Simulation summary

compound	symmetry	theory	volume per atom [Å³ per atom]	experimental value
In6SSeTe4	Cm	PBE+D3(BJ)	29	-
fcc palladium	-	SevenNet-l3i5 (machine-learned potential)	15	volume 14.71 Å³/atom (diffraction)